Simulation summary

lithium nickel tin oxide (Li2Ni3SnO8) (C2/m) was studied in r2SCAN+U, where its volume per atom equals 10.2 Å^3/atom. Sc3SeTe (P21/m) was studied in r2SCAN, where its volume per atom equals 22.6 Å^3/atom. Within HSE06, zinc tantalum oxide (Zn3Ta2O8) (C2/c) is found to have a volume per atom of 12.4 Å^3/atom. As measured, it has a volume of 12.26 Å³/atom (diffraction). Within r2SCAN, Be2O7SiY2 (P-421m) is found to have a volume per atom of 10.5 Å^3/atom. Experiment gives Be2O7SiY2 (P-421m) a volume of 10.50 Å³/atom (diffraction). Within r2SCAN, cesium samarium oxide (CsSmO2) (P63/mmc) is found to have a volume per atom of 19.5 Å^3/atom. In the lab, it shows a volume of 19.49 Å³/atom (diffraction). Within r2SCAN, Hf2Zn intermetallic (I4/mmm) is found to have a volume per atom of 19.5 Å^3/atom. Ba3Pt2Sb3 (P-62m) was studied in r2SCAN, where its volume per atom equals 33.5 Å^3/atom. Within r2SCAN+rVV10, cadmium sulfide (CdS) (P63mc) is found to have a volume per atom of 25.0 Å^3/atom. In experiments on CdS (F-43m), the volume is 24.81 Å³/atom (diffraction). Within r2SCAN+rVV10, bismuth tantalum oxide (Bi5Ta3O15) (Pnc2) is found to have a volume per atom of 14.0 Å^3/atom. lithium zirconium nitride (Li2ZrN2) (P-3m1) was studied in HSE06, where its volume per atom equals 10.0 Å^3/atom. Within r2SCAN+rVV10, Cs2SnBi2 (Ibam) is found to have a volume per atom of 48.9 Å^3/atom. Ta3GaSi (Pmc21) was studied in r2SCAN, where its volume per atom equals 16.0 Å^3/atom. Within r2SCAN, ordered Mg0.8Zn0.2O (C2/m) is found to have a volume per atom of 9.4 Å^3/atom. Nd3Pt4Zn4 intermetallic (Immm) was studied in r2SCAN, where its volume per atom equals 19.8 Å^3/atom. Within HSE06, Sr2GaN (Cmcm) is found to have a volume per atom of 24.8 Å^3/atom. Within r2SCAN+rVV10, hafnium zirconium nitride (Hf2Zr3N4) (C2/m) is found to have a volume per atom of 13.1 Å^3/atom.